[HSE06] Sn2Pb2STe2Se (Pm): computed band gap = 1.10 eV
[HSE06] GaAl3N3Sb (Cm) (remark: without LO-TO splitting): highest-frequency Γ mode without LO–TO splitting = 834 cm^-1
[r2SCAN] Pd3Zn (I4/mmm, #139): min. optical phonon freq. at Γ (imag. as negative) = 124.3 cm^-1
[HSE06] CoSi (Pnma): D(E) averaged from about 0.2 eV below to about 0.2 eV above E_F = 0.193 states/eV per atom
[r2SCAN] YRhF6 (R-3, #148) (remark: doubtful): hole conductivity effective mass (directional harmonic mean) = 4.802 m_e
[HSE06+BSE] RbKMgH4 (I4mm, #107), P = 20 GPa: refractive index n at 589 nm with electron-hole interaction = 2.062
[optB88-vdW] NbPtS2Se2 (P-3m1, #164): cell volume per atom = 21.6 Å³/atom
[N12-SX] La2InSi (Fm-3m, #225): computed band gap = 0.00 eV
[HSE06] Ca2ScS3 (P-3m1), on the lattice of Ca2YS3: computed band gap = 0.00 eV
[r2SCAN] CsInTe2 (I-4m2, #119): min. optical phonon freq. at Γ (imag. as negative) = 46.91 cm^-1, Tr(κ_L)/3 at 300 K = 1.377 W/m·K, κ_L perpendicular to c at 300 K = 1.662 W/m·K, κ_ph ∥ c at 300 K = 0.808 W/m·K, lattice thermal conductivity (κ_xx + κ_yy + κ_zz)/3 at 300 K with one isotope per element = 1.389 W/m·K
[PBEsol] Sc2SbAs (P4/mmm): computed band gap = 0.00 eV
[r2SCAN+rVV10] NbReMo2Se8 (Pmm2, #25), biaxial ε_∥ = +1.5%, (010) plane: min. optical phonon freq. at Γ (imag. as negative) = 24.78 cm^-1
[AK13] ordered Mg0.75Cd0.25Te (P-43m, #215): computed smallest valence-to-conduction band gap at the same k-point = 3.128 eV [expt.: Mg0.75Cd0.25Te (alloy, F-43m): band gap = 2.8 eV (film)]
[LDA] RhPt5 (Cmmm, #65): D(E) averaged from about 0.2 eV below to about 0.2 eV above E_F = 1.868 states/eV per atom
[PBEsol] ScBiO4 (P2/c, #13): conduction-band effective mass = 0.35 m_e
[SevenNet-0 (machine-learned potential)] Mg3GaN3 (P4/mmm, #123): bulk modulus B_0 = 116 GPa
[PET-OMat-S+D3(BJ) (machine-learned potential)] Al2B3N5 (Imm2, #44), P = 6 GPa: Tr(κ_L)/3 at 300 K = 110.4 W/m·K, lattice thermal conductivity (κ_xx + κ_yy + κ_zz)/3 at 300 K with one isotope per element = 114.4 W/m·K
[HSE06+D3(BJ)] 3R-TaSe2, P = 4 GPa (remark: without LO-TO splitting): highest-frequency Γ mode without LO–TO splitting = 277 cm^-1
[MEAM (force field)] PdAl (P213), +1.5% shear strain between [110] and [001]: min. optical phonon freq. at Γ (imag. as negative) = 92.40 cm^-1
[r2SCAN] anatase-type ZrO2 (I4_1/amd, #141), biaxial ε_∥ = +1.2%, (110) plane: out-of-plane strain normal to (110) = -1.528 %
[PBEsol] Rb4AuI3 (Cmmm, #65): θ_D from elastic constants = 104.1 K
[PBEsol] MgZn3O4 (P-4m2): formation energy = -1.79 eV per atom
[LDA] HfNb2Mo (P4/mmm), +4.5% shear strain between [001] and [100]: D(E) averaged from about 0.2 eV below to about 0.2 eV above E_F = 1.212 states/eV per atom, ⟨v_F⟩ = 4.196 10⁵ m/s
[revTPSS] ordered Mg0.5Cd0.5S0.5Te0.5 (P3m1, #156), uniaxially strained by +1% along [0001]: cell volume per atom = 29.5 Å³/atom
[PBEsol] ScZrRuAu (P4mm, #99): second-order elastic constant C33 = 175.4 GPa, second-order elastic constant C44 = 50.85 GPa, direction-averaged Drude plasma frequency = 5.018 eV, ω_p (basal plane) = 4.771 eV, Drude ħω_p (c-axis component) = 5.477 eV, orientation-averaged ρλ product = 10.08 10⁻¹⁶ Ω m²
[PBEsol] Zr2Au3In2 (R-3m, #166): formation energy = -0.37 eV per atom
[PBEsol] BaAgBr6 (R-3m): second-order elastic constant C33 = 54.27 GPa, second-order elastic constant C44 = 18.89 GPa, Poisson's ratio (Hill) = 0.328, v_L (polycrystal) = 2.550 km s⁻¹, transverse acoustic velocity v_T in polycrystalline form = 1.291 km s⁻¹, θ_D from elastic constants = 138.2 K
[r2SCAN] MnRu3Ga2 (P-3m1, #164), same cell size and shape as MnNi3Ga2: min. optical phonon freq. at Γ (imag. as negative) = 181.3 cm^-1
[HSE03] LaMn2Ge2N (Cmmm, #65), (001) in-plane biaxial strain of +2%, no out-of-plane cell relaxation: computed band gap = 0.00 eV
[MS1] KBeBr3 (Cmc2_1, #36): formation energy = -1.48 eV per atom
[rev-vdW-DF2] SnPtS2Se2 (P-3m1), -2% biaxial strain in the (0001) plane: E_strained − E_unstrained = 7.478 meV/atom, direction-averaged in-plane stress σ_ip (positive for tension) = -2.706 GPa
[PBEsol] PbSi7 (Cmm2): θ_D from elastic constants = 354.7 K